Computed values

## Lu2GeO5 (C2/c)
HSE results
computed minimum vertical gap between the valence and conduction bands: 5.55 eV
computed Eg (with SOC): 5.53 eV

## BaGa2As2 (P21/c)
HSE results
computed minimum vertical gap between the valence and conduction bands: 1.85 eV
computed Eg (with SOC): 1.72 eV

## monoclinic Bi2Te2O5(TeO3)2
HSE results
computed minimum vertical gap between the valence and conduction bands: 4.20 eV
computed Eg (with SOC): 3.74 eV
ρ: 6.76 g/cm^3
energy relative to the most stable decomposition products: -4 meV/atom
observed: Bi2Te2O5(TeO3)2 (chekhovichite, P21): density 7.005 g/cm³ (from X-ray cell)

## BaLaCuS3 (Pnma)
HSE results
computed minimum vertical gap between the valence and conduction bands: 1.91 eV
computed Eg (with SOC): 1.90 eV

## CuMg2AlSe4 (Pmn21)
HSE results
computed minimum vertical gap between the valence and conduction bands: 2.79 eV

## Ag2CdSiTeS3 (Cm)
r2SCAN+rVV10 results
computed minimum vertical gap between the valence and conduction bands: 1.15 eV

## ordered In0.75Ga0.25Sb (I-42m)
HSE results
computed minimum vertical gap between the valence and conduction bands: 0.43 eV

## Ca2ZnSi2O7 (P-421m)
HSE results
computed minimum vertical gap between the valence and conduction bands: 6.26 eV

## KInTe2 (I4/mcm)
HSE results
computed minimum vertical gap between the valence and conduction bands: 2.02 eV
computed Eg (with SOC): 1.61 eV

## CuGeAsTe (Pca21)
HSE results
computed minimum vertical gap between the valence and conduction bands: 0.37 eV

## tristrontium aluminate (Sr3Al2O6) (R-3m)
HSE results
computed minimum vertical gap between the valence and conduction bands: 4.93 eV
observed: Sr3Al2O6 (Pa-3): band gap 6.3 eV

## wolframite-type magnesium molybdate (P2/c)
HSE results
computed minimum vertical gap between the valence and conduction bands: 4.10 eV
computed Eg (with SOC): 4.09 eV
ρ: 4.70 g/cm^3
energy relative to the most stable decomposition products: 40 meV/atom
observed: MgMoO4 (C2/m): optical gap 4.97 eV (the energy at which the edge's Urbach tails converge, from 100 to 500 K, by optical absorption, on a single crystal)

## Tl4PbTe3 (I4/mcm)
HSE results
computed minimum vertical gap between the valence and conduction bands: 0.37 eV
computed Eg (with SOC): 0.08 eV
observed: band gap 0.19 eV (tetragonal, single crystal, ellipsometry / UV-vis diffuse reflectance)

## BaAg2GeS4 (I-42m)
HSE results
computed minimum vertical gap between the valence and conduction bands: 2.17 eV
computed Eg (with SOC): 1.66 eV
observed: band gap 2.12 eV (tetragonal)

## CsCdP (P4/nmm)
HSE results
computed minimum vertical gap between the valence and conduction bands: 1.13 eV
computed Eg (with SOC): 1.03 eV

## ordered In1.5Ga0.5O3 (Ia-3)
HSE results
computed minimum vertical gap between the valence and conduction bands: 2.83 eV
computed Eg (with SOC): 2.75 eV

## ordered InTe0.5Se0.5 (R3m)
HSE results
computed minimum vertical gap between the valence and conduction bands: 0.80 eV
computed Eg (with SOC): 0.72 eV

## TiSnO4 (P-421m)
HSE results
computed minimum vertical gap between the valence and conduction bands: 3.49 eV
computed Eg (with SOC): 3.49 eV

## příbramite (CuSbSe2) (Pnma)
HSE results
computed minimum vertical gap between the valence and conduction bands: 1.28 eV
computed Eg (with SOC): 1.15 eV
observed: band gap 1.09 eV

## stannite-type Cu2ZnGeTe4
HSE results
computed minimum vertical gap between the valence and conduction bands: 0.53 eV
computed Eg (with SOC): 0.17 eV

## Sr6P3N (R-3)
r²SCAN results
computed minimum vertical gap between the valence and conduction bands: 1.35 eV

## GeSi2Se6 (Ibam)
r2SCAN+rVV10 results
computed minimum vertical gap between the valence and conduction bands: 1.78 eV

## Tl2SbAsO6 (R3)
HSE results
computed minimum vertical gap between the valence and conduction bands: 3.37 eV

## BaBi2O4 (C2/m)
HSE results
computed minimum vertical gap between the valence and conduction bands: 3.73 eV